Calculated properties

Crystal	Symmetry	Case	Method	Remark	Result	measured
CoMn	No. 156	-1.2% biaxial strain in the (10-10) plane	DFT-PBEsol	-	c-axis length 7.788 angstrom; crystal density 9.425 g cm⁻³; mean distance to the closest neighbouring atom 2.394 angstrom; minimum first-shell coordination distance d_min of Mn 2.383 angstrom; first-shell Mn bond distance (max.) 2.452 angstrom; strain component in the direction normal to (10-10) 0.860 %	-
Y3Sc2AlN6	Pmm2	-	DFT-PBEsol	-	cell volume per atom 12 A^3/atom	-
La5AgS8	No. 82	-	SevenNet-l3i5 (machine-learned potential)	-	heat of formation -2.0 eV/atom	-
L12 Fe3Pt	No. 221	-	DFT-PBEsol	-	bulk modulus B 183 GPa	-
Ti2RhCu3Al2	No. 156	-	DFT-r2SCAN	-	cell volume per atom 14 A^3/atom	-
Fe2Co	No. 164	-1.2% biaxial strain in the (0001) plane	PBEsol+DMFT	-	max. long-lived d moment (PM state) 1.864 μB; largest equal-time local magnetic moment of any d shell 2.383 μB	-
NaCl-type stannous sulfide	-	-	DFT (LDA)	-	cell volume per atom 23 A^3/atom	volume 24.39 Å³/atom (diffraction)
Sr2TeI2	No. 166	-	DFT (LDA)	-	direction-averaged hole mass mh (harmonic mean) 0.512 m0; Voigt–Reuss–Hill shear modulus 11.34 GPa; Young's modulus (Voigt–Reuss–Hill average) 29.21 GPa; C11 42.45 GPa; C12 13.43 GPa	-
K4BeAsP	No. 160	-	DFT-PBEsol	-	conduction-band effective mass 0.28 m0	-
Ga5AlN2Sb4	No. 5	-	DFT-r2SCAN	-	cell volume per atom 21 A^3/atom	-
Pd4CdO8	R-3m	-	SevenNet-l3i5 (machine-learned potential)	-	cell volume per atom 14 A^3/atom	-
Rh4NiSi2	No. 166	-	AM05	-	density of electronic states g(E) within roughly 0.2 eV on either side of the Fermi level 0.769 states/eV per atom	-
Zr2NbSb	P4/mmm	-	DFT (LDA)	-	density of electronic states g(E) within roughly 0.2 eV on either side of the Fermi level 0.628 states/eV per atom; ⟨vF⟩ 3.965 10⁵ m/s	-
UCuP2	I4/mmm	+1.5% biaxial strain in the (001) plane	DFT-PBEsol	-	length of lattice vector a 3.778 angstrom; c-axis length 17.83 angstrom; crystal density 9.486 g cm⁻³; mean distance to the closest neighbouring atom 2.548 angstrom; minimum first-shell coordination distance d_min of Cu 2.398 angstrom; first-shell Cu bond distance (max.) 2.672 angstrom	unstrained UCuP2 (I4/mmm): a = 3.803 Å (tabulated in-plane U-U distance); unstrained UCuP2 (tetragonal): density 9.01 g/cm³
CrVZrN3	No. 156	+1.5% biaxial strain in the (0001) plane, other dimensions held	DFT-r2SCAN	doubtful	orbital moment m_orb of the most strongly magnetic element -0.021 μB; strain-induced change in total energy 8.141 meV atom⁻¹; mean in-plane normal stress in the tension-positive convention 8.012 GPa	-
Nb3Mo13	No. 38	at 20 GPa	DFT-r2SCAN	-	first-shell Mo bond distance (max.) 2.709 angstrom; change in cell volume -6.675 %	-
NaCu3Se2	No. 166	on the lattice of NaCu3Te2	DFT-PBEsol	-	density of electronic states g(E) within roughly 0.2 eV on either side of the Fermi level 0.340 states/eV per atom	-
In3Ga3PSb5	No. 25	-	PET-MAD-S 1.6 (machine-learned potential)	-	cell volume per atom 25 A^3/atom	-
Ca2MnI6	No. 162	at 2 GPa	DFT (LDA)	-	theoretical E_gap 1.1 eV	-
NbSn2PtTe8	No. 10	-	rev-vdW-DF2	-	density of electronic states g(E) within roughly 0.4 eV on either side of the Fermi level 0.618 states/eV per atom	-
BiNbO4	P2/c	-	DFT-PBEsol	-	conduction-band effective mass 1.05 m0	-
ZrVCu2Ga4	No. 99	+1.5% uniaxial strain along [100]	HSE12s	-	theoretical E_gap 0.0 eV	-
AgSi2Sb2As	No. 9	-	DFT-r2SCAN	-	density of electronic states g(E) within roughly 0.4 eV on either side of the Fermi level 0.195 states/eV per atom	-
ZnLuAlSe4	No. 82	at 2 GPa	DFT-PBEsol	-	median optical transition energy 4.612 eV	-